hexagonal AuSrSb (P-6m2) / SCAN (remark: doubtful: it includes the strain energy of another functional's geometry) / energy of formation: -1.08 eV per atom
trigonal Ti6N (P-31m) / r2SCAN / resistivity from phonons at 300 K (in the basal plane): 121.5 μΩ cm / resistivity from phonons at 300 K (along c): 71.32 μΩ cm / electron-phonon coupling constant λ: 0.498 / electrons' mean free path at 300 K: 2.820 nm
tetragonal CuTaTi2 (P4/mmm) / PBEsol / density: 9.123 g/cm³ / mean distance to the nearest neighbour: 2.705 Å / lattice constant a: 3.156 Å / lattice constant c: 6.217 Å / mean distance from the Cu site to its 14 nearest neighbours: 2.883 Å
Sc2HfTe4 (Cmmm) / PBEsol / lowest optical phonon at the zone centre (negative if imaginary): 29.81 cm⁻¹
tetragonal AlInMgTe4 (I-4) / r2SCAN / mean electron mass: 0.38 electron masses
tetragonal Nb2HfN (P4/nmm) / HSE06 / theoretical band gap: 0.00 eV
monoclinic CoCuS2 (P21/m) / r²SCAN+rVV10 / energy of formation: -0.46 eV per atom
trigonal ZnMgSe2 (P3m1) / PET-OMAD-S (machine-learned potential) / energy of formation: -0.92 eV per atom
tetragonal Ru2MnHf (P4/mmm) / AM05 / net moment: 0.84 μB per atom
monoclinic AgRb5C2O6F2 (Pm) / SevenNet-l3i5 (machine-learned potential) / lowest optical phonon at the zone centre (negative if imaginary): -59.60 cm⁻¹
tetragonal GaN (P42/mnm) / GFN1-xTB (tight binding) / volume: 13.6 Å³ per atom [measured: GaN (P63mc): volume = 11.52 Å³/atom (diffraction)]
Ti3Ta6Mo2W (Immm) / LDA (remark: doubtful: it includes the strain energy of another functional's geometry) / energy of mixing from TiTa2Mo and TiTa2W in the Immm structure: 0.734 meV/atom